Simulation summary

| crystal | symmetry | case | theory | remark | magnetic moment [μ_B/atom] | measured |
|---|---|---|---|---|---|---|
| Zr2FeRh | P4/mmm | - | DFT-HSE06 | - | 0.40 | - |
| Li2MoOF5 | Cm | - | DFT-r2SCAN | - | 0.11 | - |
| K2MnI5Br | I4mm | - | DFT-HSE06 | - | 0.33 | - |
| VSeCl | P2_1/m | - | optB88-vdW | doubtful: the result may owe much to the strain of another method's geometry | 0.11 | - |
| D03 Fe3Ge | - | uniaxial strain ε = +1.2% along [111] | DFT-r2SCAN | - | 1.80 | unstrained Fe3Ge (Fm-3m): saturation moment per atom 1.323 μB (saturation magnetisation) |
| Mn2SiMoC4 | P3m1 | - | LAK | - | 0.80 | - |
| D022-Mn3Ga | I4/mmm | uniaxial strain ε = +1% along [001] | DFT (LDA) | - | 0.47 | unstrained Mn3Ga (D0_22, I4/mmm): saturation moment per atom 0.1 μB |
| Cs2KMoBrF5 | I4mm | +3% biaxial strain in the (001) plane, other dimensions held | DFT-r2SCAN | - | 0.30 | - |
| TiPt2Ni | P4/mmm | in the unit cell of ZrPt2Ni | WC | - | 0.00 | - |
| Co4Si | I4/m | uniaxial strain ε = -0.5% along [001] | BEEF-vdW | - | 0.96 | - |
| Rh2Cu3 | I4/mmm | - | optB88-vdW | doubtful | 0.14 | - |
| Co2Si | Fm-3m | +2% biaxial strain in (001), no Poisson relaxation | WC | - | 0.17 | - |